DFT-PBEsol predicts that Al$_{2}$LaGe$_{2}$ (P$\bar{3}$m1) (-0.75% biaxial strain in the (0001) plane) (remark: without LO-TO splitting) has a top optical phonon of 301 cm-1.

MACE-MPA-0 (machine-learned potential) gives Ti$_{2}$ZrBa$_{3}$O$_{9}$ (Pmm2) (+2% uniaxial strain along [001]) an energy relative to the unstrained cell of 1.834 meV/atom and a uniaxial stress, positive in tension of 1.943 GPa.

PET-MAD-S 1.6 (machine-learned potential) predicts that IrO$_{2}$ (P4$_{2}$/mnm) has a volume of 10.6 Å³/atom. Experiment gives it a volume of 10.68 Å³/atom (diffraction).

RPBE gives AlGa$_{2}$P$_{3}$ (Cmc2$_{1}$) (Cmc21 order with 33% unlike pairs) (remark: doubtful: it includes the strain energy of another functional's geometry) an energy relative to the Cmc21 order with 44% unlike pairs of -0.479 meV/atom.

HSE06@PBE gives a two-dimensional structure of Pt$_{2}$HfSSe$_{5}$ (+2% uniaxial strain along a shortest lattice vector, other dimensions held) (remark: doubtful) an electron affinity of 4.60 eV.

DFT (r2SCAN) predicts that Ti$_{2}$ZrHfSe$_{8}$ (Pmm2) has a largest spin moment on one atom of 0.530 μB.

SCAN gives Ru$_{2}$LaGe$_{2}$ (I4/mmm) (+2% biaxial strain in the (110) plane, other dimensions held) a computed band gap of 0.00 eV.

PET-OMat-S+D3(BJ) (machine-learned potential) predicts that YSc$_{5}$N$_{6}$ (P4/mmm) has an energy of formation of -2.06 eV/atom.

PBE+U gives Gd2Ni21C6 (Fm-3m) a computed gap between filled and empty bands at the mesh's k-points, which can be wider than the band gap (0 if under 0.1 eV) of 0.00 eV.

DFT (LDA) gives GeSi$_{7}$ (Amm2) (at 1.5 GPa) a volume of 19.5 Å³/atom.

GFN1-xTB (tight binding) gives HgCuAgI$_{4}$ (P222) (+2.4% biaxial strain in the (100) plane, other dimensions held) a computed band gap of 2.82 eV.

PBE+U predicts that CrNi$_{3}$Ag$_{3}$O$_{8}$ (R$\bar{3}$m) has a net moment of 0.33 μB/atom.